Pd3CuZn (Cmcm), (110) surface, 7.9 Å film
functional: PET-OMat-S (machine-learned potential)
surface energy: 1.50 J/m2

CaSr2BN3 (No. 123), (110) surface plane, 13.0 Å thick
functional: r2SCAN+SOC
electron affinity: 1.35 eV

ZnRh5Mo4 (No. 123), (101) surface plane, 8.1 Å thick
functional: r²SCAN
density of states within about 0.2 eV of the Fermi level: 0.835 states/eV per atom

SrBPO5 (No. 144), Si_P defect, substituted fraction x = 1/9
functional: GGA-PBEsol
remark: doubtful: the cell isn't fully relaxed
net spin moment of the cell: 0.977 μB
largest spin moment on one atom: 0.104 μB

Al2NiIrMo12 (No. 25), N_i× defect, 32-atom host supercell, chemical potentials taken from the elemental phases
functional: GGA-PBEsol
defect formation energy: 0.56 eV

Mo2Se3Te (P2/m), sheet, 1 layer
functional: rev-vdW-DF2
calculated smallest direct gap: 1.344 eV
experimental value: Mo2Se3Te (alloy, P63/mmc): optical gap = 1.42 eV (1 layer, photoluminescence peak)

θ-Al2O3 (No. 12), (100) surface plane, 22.9 Å thick
functional: GGA-PBEsol
electron affinity: 2.50 eV
experimental value: Al2O3 (phase not stated): electron affinity = 1 eV

Co8Ir4AlTaTi2 (No. 42)
functional: MACE-MPA-0 (machine-learned potential)
shear modulus (Hill average): 102.5 GPa
Young's modulus (Hill average): 268.6 GPa
highest zone-centre vibration of the computed cell: 328.6 cm⁻¹
energy of mixing from TiTaIr2Co4 and TiAlIr2Co4 in the Pmm2 structure: 9.563 meV/atom
Poisson's ratio (Hill average): 0.310
longitudinal speed of sound in a polycrystal: 5.450 km/s

VMo3Te8 (No. 25), Va_Te× defect (site 3 of 4), 24-atom host supercell, chemical potentials taken from the elemental phases
functional: LDA
remark: doubtful: it includes the strain energy of another functional's geometry
defect formation energy: 2.28 eV

IrFeYSi2 (No. 119), Co_Fe defect, substituted fraction x = 1/5
functional: LDA
density of states within about 0.4 eV of the Fermi level: 0.501 states/eV per atom

Mo3TiS5Se3 (No. 8), N_Se defect (site 2 of 3), substituted fraction x = 1/6
functional: r²SCAN
density of states within about 0.4 eV of the Fermi level: 0.336 states/eV per atom

Sn2Au3Pd2 (No. 12)
functional: HSE
density of states within about 0.2 eV of the Fermi level: 0.233 states/eV per atom

InRuO4 (No. 13), (001) surface plane, 10.4 Å thick
functional: HSEsol
remark: not the ground state
ionization energy: 6.76 eV

Al4Ga3Sr (No. 123)
functional: WC
density of states within about 0.4 eV of the Fermi level: 0.290 states/eV per atom

CuSiO3 (No. 51)
functional: mBJ
remark: not the ground state
largest spin moment on one atom: 0.792 μB

Nb3CN2 (No. 189), (10-10) surface plane, 17.8 Å thick
functional: N12
work function: 3.56 eV

InSbSe3, neutral Sb vacancy in a sheet, 20-atom cell, from the pure elements
functional: mBEEF
remark: doubtful: it includes the strain energy of another functional's geometry
defect formation energy: 1.99 eV

Au2PdTi (No. 59)
functional: EAM (force field)
lowest optical phonon at the zone centre (negative if imaginary): 53.45 cm⁻¹

Nb2Sr3O7 (No. 139), vanadium-on-niobium substitution, substituted fraction x = 1/4
functional: r²SCAN
substitution energy: -0.88 eV

In2AlCo3Ir3Hf3 (No. 44)
functional: GGA-PBEsol
bulk modulus: 196 GPa

La3Ag3Zn8 (C2/m), neutral La vacancy (site 2 of 2), 28-atom cell
functional: r²SCAN
density of states within about 0.4 eV of the Fermi level: 0.537 states/eV per atom

Co6NbTi (No. 187)
functional: HSE
density of states within about 0.4 eV of the Fermi level: 0.549 states/eV per atom

InNi3 (No. 194), (0001) surface plane, 10.4 Å thick
functional: optB88-vdW
remark: doubtful: it includes the strain energy of another functional's geometry
surface energy: 1.71 J/m2

YSc3GeBiTe2 (No. 6)
functional: PET-MAD-S 1.6 (machine-learned potential)
volume: 26.1 Å³/atom

Rb5H3Cl2 (No. 12), (100) surface plane, 6.2 Å thick
functional: HSE
calculated smallest direct gap: 3.401 eV

AgLuFr2Br6 (No. 225), H_i× defect, 30-atom simulation cell
functional: r²SCAN
remark: doubtful
largest spin moment on one atom: 0.801 μB

CrHf2N3 (No. 71), (001) surface plane, 18.4 Å thick
functional: GGA-PBEsol
surface energy: 2.93 J/m2

Sc4AuCu2Ga (R-3m)
functional: v2-sregTM
density of states within about 0.4 eV of the Fermi level: 0.742 states/eV per atom

Fe2Co3Ge (P-3m1)
functional: GGA-PBEsol
energy of formation: -0.14 eV/atom

RbMnI3 (P-1), neutral I vacancy (2-fold site), 30-atom cell
functional: HSE
remark: doubtful
calculated widest gap near the Fermi level: 2.237 eV

K2IrO4 (C2/m), (001) surface, 17.4 Å film
functional: LDA
remark: doubtful: it includes the strain energy of another functional's geometry
surface energy: 0.52 J/m2

OsPuB4 (No. 65), (010) surface plane, 9.4 Å thick
functional: PBEsol+SOC
remark: not the ground state
net moment: 0.63 μB/atom